TiS2 (space group No. 205)
functional: rev-vdW-DF2
volume: 17.8 Å³ per atom
lab value: TiS2 (C2/m): volume 39.12 Å³/atom (diffraction)

Co3Ir2Si5 (space group No. 123)
functional: DFT-PBEsol
volume: 11.5 Å³ per atom

CSe2 (space group Pbcn)
functional: rVV10
volume: 28.6 Å³ per atom

KOsOCl4 (space group No. 12), -1.6% [010] uniaxial strain
functional: rev-vdW-DF2
volume: 21.9 Å³ per atom

Ag (space group Fm-3m), +1.5% biaxial strain in the (110) plane
functional: EAM (force field)
volume: 17.4 Å³ per atom
lab value: unstrained Ag (Fm-3m): volume 16.87 Å³/atom (diffraction)

BaAl2Fe2O7 (space group No. 176), at a pressure of 4.5 GPa
functional: r2SCAN+rVV10
volume: 12.2 Å³ per atom

CuSnSb2 (space group No. 122)
functional: PET-MAD-S 1.6 (machine-learned potential)
volume: 29.5 Å³ per atom

Ti3Ta2AlC2 (space group No. 156)
functional: DFT-PBEsol
volume: 14.1 Å³ per atom

ordered HgS0.25Se0.5Te0.25 (space group No. 121)
functional: DFT-r2SCAN
volume: 30.2 Å³ per atom

Ga7N3As4 (space group R3m), at 4 GPa
functional: PET-OMAD-S (machine-learned potential)
volume: 16.7 Å³ per atom

Ge2Sn2TeSSe2 (space group Cm)
functional: rev-vdW-DF2
volume: 26.1 Å³ per atom

B2 SrTe, at a pressure of 3 GPa
functional: TPSS
volume: 31.8 Å³ per atom

RuIr (space group No. 164), -1% biaxial strain parallel to (0001)
functional: MACE-MPA-0 (machine-learned potential)
volume: 14.0 Å³ per atom

BNH5F (space group No. 36)
functional: HSE06+D3
remark: doubtful: two programs disagree under rev-vdW-DF2
volume: 8.1 Å³ per atom

Pb5HgS6 (space group No. 12), -0.8% biaxial strain parallel to (001)
functional: PET-MAD-S 1.6 (machine-learned potential)
volume: 25.7 Å³ per atom

C14H24N2NiO15P4 (space group No. 15), at a pressure of 2 GPa
functional: rVV10
volume: 8.7 Å³ per atom
lab value: C14H24N2NiO15P4 (C2/c) at ambient pressure: volume 9.56 Å³/atom (293 K, diffraction)

TiCo2NiSi5 (space group No. 156), -0.8% [11-20] uniaxial strain
functional: DFT-PBEsol
volume: 13.1 Å³ per atom

BeCd3S4 (space group No. 215)
functional: TPSS
volume: 22.6 Å³ per atom

IrCo5 (space group No. 189)
functional: MACE-MPA-0 (machine-learned potential)
volume: 11.6 Å³ per atom

V6CO2 (space group No. 162)
functional: PET-MAD-S 1.6 (machine-learned potential)
volume: 10.5 Å³ per atom

B2 Mo0.5W0.5
functional: DFT-HSE06
volume: 15.6 Å³ per atom

VNbO5 (space group No. 129)
functional: HSE06+D3
volume: 13.6 Å³ per atom

chalcopyrite ZnSnP2 (space group I-42d)
functional: PBEsol+D3
volume: 22.1 Å³ per atom

ordered Cs2.5K0.5Bi (space group No. 187)
functional: DFT-r2SCAN
volume: 56.5 Å³ per atom

L12 TiIr3 (space group Pm-3m)
functional: HISS
volume: 14.0 Å³ per atom
lab value: volume 14.21 Å³/atom (diffraction)

Cu2SnTe3 (space group No. 36), -1% biaxial strain parallel to (001)
functional: MACE-MPA-0 (machine-learned potential)
volume: 29.2 Å³ per atom

Zr12Al5TlN6 (space group No. 189)
functional: DFT-r2SCAN
volume: 16.6 Å³ per atom

ordered Al0.75Ga0.25N (space group No. 156)
functional: DFT-r2SCAN
volume: 10.7 Å³ per atom

Li2CaMgI6 (space group No. 146)
functional: DFT-r2SCAN
volume: 34.0 Å³ per atom

Fe6In2N (space group No. 225)
functional: DFT-PBEsol
volume: 11.8 Å³ per atom

InBr (space group No. 225)
functional: DFT-r2SCAN
volume: 36.4 Å³ per atom
lab value: InBr (Cmcm): volume 32.67 Å³/atom (diffraction)

C4H6Se2 (space group No. 43)
functional: r2SCAN+D3(BJ)
volume: 13.5 Å³ per atom